DFT results

Within HSE06+D3(BJ), monoclinic Ca2CdIBr5 [Cm] (+2.4% [010] uniaxial strain, lateral dimensions fixed) is found to have a theoretical smallest direct gap of 3.985 eV, an energy relative to the unstrained cell of 2.533 meV/atom and a uniaxial stress, positive in tension of 1.049 GPa.
Within TPSS, cubic Na3Sb [Fm-3m] (+1% uniaxial strain along [001]) is found to have an energy relative to the unstrained cell of 0.035 meV/atom and a uniaxial stress, positive in tension of 0.106 GPa.
Within GAM, trigonal AgIrS2 [P-3m1] (remark: without LO-TO splitting) is found to have a highest zone-center phonon frequency of 302 cm-1.
tetragonal MgAg2SiS4 [I-42m] was studied in mTASK, where its mean electron effective mass equals 0.32 m_e.
Within HSEsol, orthorhombic Ta2NbVN4 [Pmm2] is found to have a theoretical band gap of 0.00 eV.
When SrAgBi (P63/mmc) is measured, the volume is 29.10 Å³/atom (diffraction). Within rev-vdW-DF2, hexagonal SrAgBi [P63mc] is found to have a volume of 30.1 Å³/atom.
trigonal InSnS3 [P-31m] was studied in r²SCAN+D3(BJ), where its volume equals 24.6 Å³/atom.
Mo6AlGe [Pm-3] was studied in GGA-PBEsol, where its density of states within about 0.4 eV of the Fermi level equals 0.460 states/eV per atom, its shear modulus (Hill average) equals 132.2 GPa, its Young's modulus (Hill average) equals 337.0 GPa, its highest zone-centre vibration of the computed cell equals 353.1 cm⁻¹, its Poisson's ratio (Hill average) equals 0.275 and its longitudinal speed of sound in a polycrystal equals 6.704 km/s.